TaTiHf4Si4 (P4/m) was studied in HSE03, where its V/N equals 17 Å³/atom. rhombohedral ordered Ba0.5Sr0.5Te (R-3m) was studied in MACE-MPA-0 (machine-learned potential), where its V/N equals 41 Å³/atom. In the lab, Ta2Co (I4/mcm) shows a volume of 15.49 Å³/atom (diffraction). Ta2Co (I4/mcm) was studied in HSE, where its V/N equals 15 Å³/atom. Within HSE, Ti2Ni3Al (P4/mmm) is found to have a V/N of 13 Å³/atom. Experimentally, BeO (P42/mnm) has a volume of 6.97 Å³/atom (diffraction). Within PBEsol+D3(BJ), BeO (P42/mnm) is found to have a V/N of 7 Å³/atom. Within PET-MAD-S 1.6 (machine-learned potential), hexagonal InGaAlN3 (P6_3mc) is found to have a V/N of 12 Å³/atom. hexagonal KIBr2 (P6_3/mmc) was studied in rev-vdW-DF2, where its V/N equals 47 Å³/atom. Within GGA-PBEsol, cubic LaAuF6 (Fm-3m) (remark: doubtful) is found to have a V/N of 21 Å³/atom. Within HSE, monoclinic InGa3P2Sb2 (C2) is found to have a V/N of 26 Å³/atom. Within LDA, monoclinic AgBrCl (P2/m) is found to have a V/N of 23 Å³/atom. In experiments on unstrained SrSiO3 (C2/c), the volume is 14.87 Å³/atom (293 K, diffraction). cubic perovskite SrSiO3 (uniaxial strain ε = -1.5% along [110]) was studied in GGA-PBEsol, where its V/N equals 10 Å³/atom. cubic Lu2Pb2O7 (Fd-3m) was studied in MACE-MPA-0 (machine-learned potential), where its V/N equals 13 Å³/atom. Measurements on GeO2 (P42/mnm) find a volume of 9.21 Å³/atom (diffraction). Within r²SCAN, orthorhombic GeO2 (Ama2) is found to have a V/N of 16 Å³/atom. monoclinic RbK3Zn2As2H2 (Pm) (uniaxial strain ε = -2.4% along [001]) was studied in LDA, where its V/N equals 24 Å³/atom. Within r²SCAN, tetragonal SrMg2Sn2 (I4/mmm) (uniaxial strain ε = +1.2% along [110]) is found to have a V/N of 28 Å³/atom. Experiment gives Ag3In (Pm-3m) a volume of 17.79 Å³/atom (diffraction). Within PET-OMAD-S (machine-learned potential), α′-Ag3In is found to have a V/N of 18 Å³/atom.